Calculated properties

DFT (r2SCAN) predicts that Ga2 Pt4 V1 Zr1 in P3̄m1 (SL with (m, n) = (2, 2)) has a density of states within about 0.4 eV of the Fermi level of 0.509 states/eV per atom, a shear modulus (Hill average) of 48.51 GPa, a Young's modulus (Hill average) of 134.7 GPa, a Poisson's ratio (Hill average) of 0.389, a longitudinal speed of sound in a polycrystal of 4.444 km/s and a transverse speed of sound in a polycrystal of 1.897 km/s.
SevenNet-0 (machine-learned potential) predicts that Ba1 Ga1 Nb1 O6 Sr1 in R3̄m (SL with (m, n) = (2, 2)) has a shear modulus (Hill average) of 74.57 GPa, a Young's modulus (Hill average) of 191.6 GPa, a Poisson's ratio (Hill average) of 0.285, a longitudinal speed of sound in a polycrystal of 6.396 km/s, a transverse speed of sound in a polycrystal of 3.509 km/s and an elastic Debye temperature of 492.1 K.
DFT-PBEsol predicts that rutile (TiO₂) has a volume of 10 Å³/atom. Experimentally, it has a volume of 10.39 Å³/atom (300 K, diffraction).
DFT-PBEsol gives Ge4 Mo1 V1 in Cmmm (SL with (m, n) = (1, 1)) a bulk modulus of 164 GPa.
DFT (r2SCAN) predicts that Au1 In2 in I4/mcm has a density of states within about 0.4 eV of the Fermi level of 0.348 states/eV per atom.
hybrid DFT (HSE06) predicts that Nb6GeSb in Pm-3 (1 + 1 superlattice) has a volume of 18 Å³/atom.
PBEsol+SOC predicts that Co4 Lu1 Nb1 in F4̄3m has a density of states within about 0.4 eV of the Fermi level of 1.266 states/eV per atom.
DFT (r2SCAN) gives Ga2Te3 in I41md a hole mass (harmonic mean over directions) of 0.347 m_e and a median energy of the optical transitions of 4.494 eV. Measurements on Ga2Te3 (α, cubic, F-43m) find a hole mass of 0.23 m_e.
DFT (r2SCAN) predicts that Hg4SrAs2 in R-3m has a lattice constant a of 5.028 Å, a lattice constant c of 24.50 Å, a density of 9.658 g/cm³, a mean distance to the nearest neighbour of 2.929 Å and a mean distance from As to its 11 nearest neighbours of 3.217 Å.
SevenNet-0 (machine-learned potential) predicts that As1 In1 S1 Zn1 in R3m has a volume of 25 Å³/atom.
DFT (r2SCAN) predicts that Mg1 O3 Zr1 in R3c (remark: doubtful) has a hole mass (harmonic mean over directions) of 2.939 m_e.
Stillinger-Weber (force field) gives Hg2 Se2 Te1 Zn1 in Cmc2₁ a bulk modulus of 55 GPa.
DFT-PBEsol predicts that rutile-type ZrO₂ in P4₂/mnm (remark: doubtful) has an electron effective mass of 0.78 m_e.
DFT-PBEsol gives VCrN in P31m (1 + 1 superlattice) a density of states within about 0.4 eV of the Fermi level of 0.890 states/eV per atom, a shear modulus (Hill average) of 150.8 GPa, a Young's modulus (Hill average) of 387.4 GPa, a highest zone-centre vibration of the computed cell of 690.8 cm⁻¹, a Poisson's ratio (Hill average) of 0.285 and a longitudinal speed of sound in a polycrystal of 8.685 km/s.
DFT-PBEsol predicts that Cu2 S1 Sn1 Te2 in Imm2 has a volume of 25 Å³/atom.
DFT (r2SCAN) gives Li2 Rb1 Se1 Te1 Tl1 in Pm (SL with (m, n) = (2, 2)) (remark: doubtful) an electron effective mass of 0.37 m_e.
DFT (r2SCAN) gives Li1 Na1 O6 Ta2 in R3 (SL with (m, n) = (2, 2)) an electron effective mass of 0.82 m_e.
DFT (r2SCAN) predicts that Au1 Cd4 Rh1 in P4/mmm has a density of states within about 0.4 eV of the Fermi level of 0.325 states/eV per atom.
DFT-PBEsol predicts that Au2 Ni1 O4 Rh1 in R3̄m (SL with (m, n) = (1, 1)) (remark: doubtful: two programs disagree under PBEsol) has a largest spin moment on one atom of 0.691 μB.
BEEF-vdW gives Mo1 Nb1 S4 in R3m (SL with (m, n) = (1, 1)) a density of states within about 0.4 eV of the Fermi level of 0.386 states/eV per atom.
DFT (r2SCAN) gives VPdPt in Pmmm (1 + 1 superlattice) a bulk modulus of 242 GPa.
DD-r²SCANH gives Al1 O4 V1 in Fd3̄m a calculated band gap of 5.3 eV.
DFT (r2SCAN) predicts that Bi2 Ni1 Sn1 in P3m1 has a density of states within about 0.4 eV of the Fermi level of 0.600 states/eV per atom.
DFT-PBEsol predicts that S1 Zr1 in P6₃/mmc has a density of states within about 0.4 eV of the Fermi level of 0.380 states/eV per atom.
PET-OMat-S (machine-learned potential) gives Al3 Ir1 Rh2 in P4/mmm an elastic constant C44 of 113.1 GPa, a highest zone-centre vibration of the computed cell of 391.1 cm⁻¹, a Poisson's ratio (Hill average) of 0.292, a longitudinal speed of sound in a polycrystal of 5.822 km/s, a transverse speed of sound in a polycrystal of 3.158 km/s and an elastic Debye temperature of 439.9 K.
hybrid DFT (HSE06) gives In1 S3 Sc3 Se3 in R3 (SL with (m, n) = (1, 1)) a density of 4.212 g/cm³, a mean distance to the nearest neighbour of 2.617 Å, a lattice constant a of 6.635 Å, a lattice constant c of 18.08 Å, a mean distance from S to its 4 nearest neighbours of 2.612 Å and a mean distance from Se to its 4 nearest neighbours of 2.707 Å.
r²SCAN+rVV10 gives Lu1 N4 Ta2 Y1 in P3̄m1 (SL with (m, n) = (1, 1)) a density of states within about 0.4 eV of the Fermi level of 0.031 states/eV per atom.
OFR2 gives Hf2NiCu3Al2 in P3m1 a density of states within about 0.4 eV of the Fermi level of 0.423 states/eV per atom.
DFT (r2SCAN) predicts that HfNbCSe in P-6m2 has a formation energy of -1.1 eV/atom.
DFT (r2SCAN) predicts that Nb2V2Pt in P2/c (2 + 2 superlattice) has a mean distance from V to its 14 nearest neighbours of 2.852 Å and a mean distance from Nb to its 14 nearest neighbours of 2.949 Å.
hybrid DFT (HSE06) predicts that F2 S1 Sc2 Se1 in P2₁/m (SL with (m, n) = (2, 2)) has a calculated band gap of 1.3 eV.
DFT (r2SCAN) predicts that Cu5 Mn2 Ni5 in Pmm2 (SL with (m, n) = (1, 1)) (remark: not the ground state) has a mean distance from Ni to its 12 nearest neighbours of 2.528 Å.